How well do first-principles methods describe ZrS3 (P21/m)?

Formation energy: calculated: r²SCAN+U+rVV10 -1.439 eV/atom; r²SCAN+D3(BJ) -1.523 eV/atom; rev-vdW-DF2 -1.33 eV/atom; HSE06 -1.384 eV/atom; PBE -1.235 eV/atom; r²SCAN+D4 -1.44 eV/atom; r2SCAN -1.418 eV/atom; PBE0 -1.394 eV/atom; vdW-DF2 -1.32 eV/atom; LDA -1.44 eV/atom; r²SCAN+rVV10 -1.439 eV/atom; HSE06+D3 -1.438 eV/atom; PBEsol -1.296 eV/atom; HSEsol -1.428 eV/atom | experiment: -619.8 kJ/mol, or -1.606 eV/atom (formation enthalpy, powder, assessed value from Chemical Thermodynamics of Zirconium)
Highest zone-center phonon (calculated without LO-TO splitting): calculated: PBEsol 514 cm⁻¹; PBEsol, harmonic, on the crystal relaxed again in that 514 cm⁻¹; OFR2 516 cm⁻¹; MACE-MPA-0+D3(BJ) (machine-learned potential) 490.5 cm⁻¹; LDA 507.1 cm⁻¹; LAK 555 cm⁻¹; PBE0 561 cm⁻¹; MS2 525 cm⁻¹; r²SCAN0 571 cm⁻¹; r²SCAN+rVV10, harmonic 538 cm⁻¹; rVV10 498 cm⁻¹; r2SCAN 541 cm⁻¹; PBE 519 cm⁻¹; revPBE 524 cm⁻¹ | experiment: 530 cm⁻¹ (298 K, Ag mode, Raman); 527 cm⁻¹ (298 K, Ag mode, Raman); 529 cm⁻¹ (298 K, Ag mode, Raman); 525 cm⁻¹ (Raman)
Direct gap: calculated: vdW-DF-cx 1.16 eV; HSE06 2.06 eV; PBE+D3 1.17 eV; TM 1.29 eV; optB88-vdW 1.26 eV; GW (G₀W₀@PBE) 2.06 eV; LDA 1.04 eV; vdW-DF3-opt2 1.18 eV; SOGGA11 1.25 eV; PBE0 2.70 eV; r²SCANh 2.09 eV; GW (G₀W₀@r²SCAN) 2.34 eV; optB86b-vdW 1.20 eV; r2SCAN 1.53 eV | experiment: 2.57 eV (smallest direct gap, ZrSe3 type, single crystal, E perpendicular to b, optical absorption)